zinc-blende ZnTe, (001)-plane biaxial strain: -0.8%; rSCAN; volume: 28.1 Å³ per atom; vs measured: unstrained ZnTe (F-43m): volume = 28.08 Å³/atom (diffraction)
Ta$_{2}$NbCo$_{9}$ [P-3m1]; DFT-PBE; volume: 12.0 Å³ per atom
Ge2Bi2Te5 [Cm]; DFT-PBEsol; volume: 31.3 Å³ per atom
orthorhombic perovskite TiFeO$_{3}$; DFT-PBEsol (remark: not the ground state); volume: 9.8 Å³ per atom; vs measured: TiFeO3 (R-3): volume = 10.53 Å³/atom (diffraction)